Simulation summary

CsCrSnSe4 (Pm) by r2SCANh → r²SCANh bandgap E_g 1.23 eV, r²SCANh direct–fundamental gap difference 0.42 eV
CsFe2P2 (I4/mmm) by r2SCAN+rVV10, from the optical spectrum → plasma frequency of the conduction electrons 2.56 eV
ZnSb2 (I4122) by r2SCAN+rVV10 → magnetization M 0.00 μB/atom
Nb3Re (P4/mmm) by PBEsol → volume per atom 16.6 Å^3/atom
δ-AuSn by linear response in PBEsol → λ_ep 0.49
ZrVO3(PO4) (Pca21) by r²SCAN (remark: without LO-TO splitting) → maximum zone-center phonon frequency (no LO-TO splitting) 1195 cm-1
Mg2AlB6 (P6/mmm) by PBEsol with the coupling to phonons → electronic heat capacity coefficient γ_el 4.92 mJ/(mol K²)
Sc2TcOs (Fm-3m) by r²SCAN → D_calc 9.43 g/cm^3, energy relative to competing phases 216 meV atom⁻¹, cohesive energy of the solid 5.80 eV atom⁻¹, DOS at E_F 1.08 per eV per atom
LaCuSn (P63/mmc) by r²SCAN → volume per atom 25.2 Å^3/atom
Cs2S2 (Immm) by r2SCAN+rVV10 → volume per atom 41.5 Å^3/atom [lab value: volume = 43.97 Å³/atom (diffraction)]
BaAg2TiS4 (I-42m) by HSE06 → computed VBM–CBM gap 1.43 eV
Ca3Ni2Se2 (R-3m) by r²SCAN → D_calc 4.23 g/cm^3, cohesive energy of the solid 4.22 eV atom⁻¹
K5Br7 (C2/m) by r2SCAN+rVV10 → D_calc 2.93 g/cm^3, energy relative to competing phases 32 meV atom⁻¹, cohesive energy of the solid 2.88 eV atom⁻¹
CrO(OH) (R3m) by r2SCAN+rVV10 → maximum eigenvalue of the hole effective-mass tensor 4.11 m_0, splitting between the top two valence bands at the VBM 0.17 eV, smallest vertical gap to the next band up among states near the conduction band edge 0.02 eV, closest approach in energy of the top valence band to the next lower band around the VBM 0.09 eV
Ti2O2N (P-3m1) by r2SCAN+rVV10 → flat-surface absorptance averaged over the solar spectrum 63 %, −ε_1/ε_2 at 633 nm 0.00, reflectance at 633 nm 26 %, ΔR between polarizations at 633 nm 3 points
Sr2CoTaO6 (Fm-3m) by r2SCAN+U → mean fractional phonon linewidth ⟨Γ/ω⟩ at T = 300 K from r²SCAN+U 1.9 %, relative weight of four-phonon processes in the scattering of heat-conducting phonons at 300 K (r2SCAN+U Boltzmann transport) 18 %, r2SCAN+U Boltzmann-transport lattice thermal conductivity κ_l along the highest-κ direction at 300 K 7.47 W/mK, thermal-conductivity-weighted median phonon mean free path Λ_50 at 300 K (Boltzmann transport, r2SCAN with Hubbard U) 6.4 nm, r2SCAN+U BTE mean phonon thermal conductivity at 300 K neglecting phonon-isotope scattering 7.49 W/mK
Hg2SnF4 (I4/mmm) by r²SCAN → enthalpy of formation -1.83 eV atom⁻¹
CrOCl (Pmmn) by r2SCAN+U+rVV10, averaged at 300 K → mean hole effective mass m_h* 1.19 m_0
CdInGaSe4 (I-4) by HSE06 → computed direct band gap 1.80 eV
Sr2PbSe3 (P-3m1) by r²SCAN → ε_inf 6.40
BiSbTe (P3m1), compare: elements by PBEsol → volume calculated with the PBEsol functional 32.30 Å^3/atom, PBEsol formation energy -0.121 eV atom⁻¹
Y5Ge3 (P63/mcm) by PBE → D_calc 5.44 g/cm^3, energy relative to competing phases -56 meV atom⁻¹, cohesive energy of the solid 4.86 eV atom⁻¹, DOS at E_F 0.54 per eV per atom [lab value: density = 5.4 g/cm³ (hexagonal)]
CaAl2SiO6 (P21/c) by r²SCAN → volume per atom 10.5 Å^3/atom
KLaSe2 (R-3m) by DD-r2SCANH with spin-orbit coupling → E_g^dir − E_g (DD-r2SCANH) 0.43 eV
LuSI (Pmmn) by HSE06 → computed VBM–CBM gap 3.48 eV
KCaF3 (Cmcm) by r²SCAN → magnetization M 0.00 μB/atom
AcBiTe (P4/nmm) by rev-vdW-DF2 → enthalpy of formation -1.25 eV atom⁻¹
RbSrI3 (R-3) by r2SCAN+rVV10 → bulk modulus B_0 12 GPa
Nb2ReAl (Fm-3m), wavelength: 633, thickness: 10 by PBEsol → mean absorption cross section per unit volume of a small sphere in water at wavelengths from 700 to 1350 nm 4.2 μm² per μm³, average interband ε_2 from 800 to 2500 nm 42.5
BaGa2Se4 (Cccm) by r²SCAN → D_calc 4.78 g/cm^3, energy relative to competing phases -37 meV atom⁻¹, cohesive energy of the solid 3.83 eV atom⁻¹ [lab value: density = 4.78 g/cm³ (SrAl2Se4 type, directly measured density)]
TlY2O2 (I4/mmm) by r²SCAN → spectral width of the transparent region above the lowest plasmon frequency 0.14 eV, width of the energy window where the principal components of Re ε differ in sign 1.85 eV, chroma C* 46, L* 70, color coordinate a* 27, CIE 1976 colour parameter b* 37
GeBrF (Pnma) by rev-vdW-DF2 → enthalpy of formation -1.30 eV atom⁻¹